AM05 run on Ir1 Mg3 Rh2 [Cmmm, orthorhombic] finished: DOS within ~0.2 eV of EF = 0.782 states/eV per atom
DD-RSH-CAM+SOC run on Cd3ZnTe3S [Pmm2], +1% uniaxial strain along [001] finished: theoretical minimum vertical band gap = 1.359 eV
HSE06 run on Ca6 S2 Se3 Te1 [C2/m, monoclinic] finished: mean distance d_avg of the 6 nearest atoms from the Ca site = 2.973 Å
r2SCAN run on rutile GeO2 [P42/mnm] finished: V/N = 9 Å³ per atom; vs expt.: volume = 9.20 Å³/atom (diffraction)
HSE06 run on Cd2 S3 Se1 Si1 [P1, triclinic] finished: formation energy from the elements = -0.7 eV/atom
optB88-vdW run on Cd1 Mg1 S2 [P4/mmm, tetragonal] finished: formation energy from the elements = -1.1 eV/atom
r2SCAN run on Mg1 S6 V2 [C2/m, monoclinic], +3% biaxial (001) strain at constant perpendicular cell length finished: strain-induced change in total energy = 9.202 meV atom⁻¹, mean biaxial stress (tension positive) = 1.962 GPa
r²SCAN+rVV10 run on Ba3 O9 Y4 [R3̄, rhombohedral] (remark: doubtful: it includes the strain energy of another functional's geometry) finished: formation energy from the elements = -3.6 eV/atom
rVV10 run on La2 S1 Te2 [R3̄m, rhombohedral] finished: V/N = 36 Å³ per atom
MACE-MPA-0 (machine-learned potential) run on Bi1 Ca1 I6 K1 [P312, trigonal] finished: V/N = 49 Å³ per atom
r2SCAN run on Cl2 Cs1 [C2/m, monoclinic], keeping the CsBr₂ lattice finished: wavenumber of the lowest-lying optical phonon at the Brillouin zone centre (negative if imaginary) = 22.28 cm^-1
HSE06 run on Hf1 O1 Zr2 [Cmmm, orthorhombic] finished: formation energy from the elements = -1.4 eV/atom
HSE06 run on Hg5 Se3 Te2 [R3m, rhombohedral] finished: formation energy from the elements = -0.3 eV/atom
r²SCAN+SOC run on In3 Sb1 Te2 [Immm, orthorhombic], 0.5 GPa finished: V/N = 29 Å³ per atom
r2SCAN run on Al1 Ga1 N5 Sc3 [R3m, rhombohedral], +1.5% uniaxial deformation along [0001] finished: strain-induced change in total energy = 2.530 meV atom⁻¹, σ_uniaxial (tensile > 0) = 4.178 GPa
vdW-DF-cx run on As2 K3 Na2 Rb1 [P3m1, trigonal], -2% uniaxial deformation along [112̄0] finished: theoretical minimum vertical band gap = 0.281 eV
MACE-MPA-0 (machine-learned potential) run on Ge [R3̄m, rhombohedral] (remark: doubtful) finished: ω_max(Γ) of the simulation cell = 155.3 cm^-1
HSE06 run on Co1 Nb2 [I4/mcm, tetragonal], -1.5% biaxial strain parallel to (110) finished: theoretical band gap = 0.0 eV
HSE06 run on cubic BAs [F4̄3m, cubic], +1% biaxial strain parallel to (110) finished: wavenumber of the lowest-lying optical phonon at the Brillouin zone centre (negative if imaginary) = 702.3 cm^-1
HSE12 run on MnOsAl [P4/nmm] finished: wavenumber of the lowest-lying optical phonon at the Brillouin zone centre (negative if imaginary) = -386.4 cm^-1
r2SCAN run on Y2ScInN4 [P4/mmm], +1.5% biaxial strain in the (001) plane finished: strain-induced change in total energy = 6.566 meV atom⁻¹, mean biaxial stress (tension positive) = 5.018 GPa
r2SCAN run on NbCuNi6 [Cmmm], -3% biaxial strain in the (001) plane finished: longest Nb–neighbour distance in the first coordination sphere = 2.634 Å, out-of-plane strain ε⊥ for the (001) orientation = 3.230 %
PET-OMAD-S (machine-learned potential) run on Na2 S4 Si1 Zn1 [I4̄, tetragonal] finished: wavenumber of the lowest-lying optical phonon at the Brillouin zone centre (negative if imaginary) = 79.39 cm^-1
SOGGA run on As1 Ca2 Na1 O1 [P4/mmm, tetragonal] finished: V/N = 19 Å³ per atom